Crystal & Symmetry & Case & Method & Remark & Result & experimental value \\
\hline
In2O3 & P63/mmc & at 2 GPa & SevenNet-l3i5 (machine-learned potential) & without LO-TO splitting & highest optical phonon frequency at Γ 578 1/cm & In2O3 (cubic bixbyite, Ia-3) at ambient pressure: highest zone-centre phonon 636.2 cm⁻¹ (single crystal, 10 K, Raman spectroscopy) \\
Mg2LaInSi & I4mm & - & PET-OMat-S (machine-learned potential) & - & atomic volume 24.1 Å³/atom & - \\
FeIr5 & Cmmm & +1.2% uniaxial strain along [100] & r2SCAN & - & net magnetic moment μ 0.00 μ_B/atom & - \\
silver mercury gallium sulfide (AgHg2GaS4) & I-42m & - & r2SCAN & - & density 6.186 g/cm³; mean nearest-neighbour distance 2.392 angstrom; lattice constant a 5.841 angstrom; c-axis lattice parameter 11.13 angstrom; average distance from S to its 4 nearest neighbors 2.495 angstrom & - \\
CaMgS2 & P4/mmm & - & RPA@r2SCAN & - & structural energy difference relative to the R-3m form 53.43 meV per atom & - \\
BiSF & P63mc & - & PBEsol & - & atomic volume 21.2 Å³/atom & - \\
Ba2InO3Cl & P4/nmm & - & r2SCAN+D3(BJ) & - & atomic volume 19.1 Å³/atom & - \\
Y3PdLiAg intermetallic & I4/mmm & - & PBEsol & - & atomic volume 22.5 Å³/atom & - \\
K2TeBr4I2 & I4/m & with the lattice vectors of Rb2TeBr4I2 & SOGGA11 & - & calculated lowest direct bandgap 2.405 eV & - \\
ScAgCd2 & Fm-3m & - & r2SCAN & - & calculated band gap 0.00 eV & - \\
lanthanum nickel arsenide (LaNi2As2) & P-3m1 & - & PBEsol & - & c-axis resistivity–mean free path product 14.49 10⁻¹⁶ Ω m² & - \\
CuIn2PSe2 & I-4m2 & at 4 gigapascals & PBEsol & - & lowest ω_opt(Γ) (< 0 if imaginary) 39.07 1/cm & - \\
ordered AlP0.8As0.2 & Imm2 & - & PBEsol & - & formation energy from the elements -0.54 eV atom⁻¹ & - \\
hafnium cobalt nickel silicide (HfCoNiSi2) & I-4m2 & - & HSE12 & - & net magnetic moment μ 0.34 μ_B/atom & - \\
cadmium sulfide (CdS) & R3m & under biaxial strain of +2.25% in the (0001) plane & MACE-MPA-0 (machine-learned potential) & - & lowest ω_opt(Γ) (< 0 if imaginary) 28.46 1/cm & - \\
wurtzite BP & P63mc & +3% uniaxial strain along [11-20] & PET-OMat-S+D3(BJ) (machine-learned potential) & - & mean κ_lat (T = 300 K) 358.1 W m⁻¹ K⁻¹; κ_L perpendicular to c at 300 K 371.9 W m⁻¹ K⁻¹; lattice thermal conductivity κ_L along c at 300 K 330.7 W m⁻¹ K⁻¹; directionally averaged lattice thermal conductivity at 300 K without isotope scattering 389.2 W m⁻¹ K⁻¹ & unstrained BP (F-43m): thermal conductivity 540 W/(m K), thermal conductivity 350 W/(m K) (300 K), thermal conductivity 490 W/(m K) (295 K, time-domain thermoreflectance) \\
neodymium copper phosphide (NdCuP2) & I-4m2 & - & PBEsol & - & net magnetic moment μ 0.80 μ_B/atom & - \\
Ti3ReCo2 intermetallic & P4/mmm & - & PBEsol & - & formation energy from the elements -0.43 eV atom⁻¹ & - \\
ordered MgSe0.5Te0.5 & P4/mmm & - & PBEsol & - & atomic volume 23.1 Å³/atom & - \\
Y6Mg2AlIn3 & I4mm & on the lattice of Y6Zn2AlIn3 & PBEsol & - & lowest ω_opt(Γ) (< 0 if imaginary) 70.89 1/cm & - \\
Sr2CN2F2 & P-3m1 & - & HSE06 & - & calculated lowest direct bandgap 4.947 eV & - \\
In7N3Sb4 & R3 & at 2 gigapascals & PET-OMAD-S (machine-learned potential) & - & lowest ω_opt(Γ) (< 0 if imaginary) 34.02 1/cm & - \\
manganese cobalt iron nitride (MnCo2FeN) & P4/mmm & - & r2SCAN & - & DOS near E_F (about ±0.2 eV) 0.589 states/eV per atom; spin polarization near E_F -60.07 %; max. atomic spin moment m_s 3.208 Bohr magnetons & - \\
RbIO3 & Pmn21 & - & PBEsol & - & static ε_r 8.9 & - \\
Pb3SSeTe & P3m1 & - & PBEsol & - & density 6.362 g/cm³; mean nearest-neighbour distance 2.867 angstrom; lattice constant a 4.232 angstrom; c-axis lattice parameter 14.47 angstrom; ⟨d⟩ from the Pb site to its 4 NNs 2.984 angstrom & - \\
K2H6PbO6 & R-3 & - & r2SCAN & - & atomic volume 10.9 Å³/atom & - \\
TaNi5 intermetallic & P-62m & -1.5% uniaxial deformation along [0001] & r2SCAN & - & DOS near E_F (about ±0.2 eV) 0.726 states/eV per atom; E_strain 2.495 meV per atom; uniaxial stress σ (positive in tension) -4.662 GPa & - \\
VIrPd intermetallic & P63/mmc & - & PBEsol & - & lowest ω_opt(Γ) (< 0 if imaginary) 60.71 1/cm & - \\
Ta3C2S & P63/mmc & - & PBEsol & - & density 13.48 g/cm³; mean nearest-neighbour distance 2.258 angstrom; lattice constant a 3.151 angstrom; c-axis lattice parameter 17.16 angstrom; ⟨d⟩ from the C site to its 6 NNs 2.209 angstrom & - \\
KGeSb & P3m1 & - & MACE-MPA-0 (machine-learned potential) & without LO-TO splitting & highest optical phonon frequency at Γ 182 1/cm & - \\
ordered Si0.5Ge0.5Cl2 & Pmn21 & under biaxial strain of +3% in the (100) plane & LDA & - & lowest ω_opt(Γ) (< 0 if imaginary) 15.66 1/cm & - \\
iridium cobalt silicide (IrCo3Si4) & R3 & - & PBEsol & - & atomic volume 11.3 Å³/atom & - \\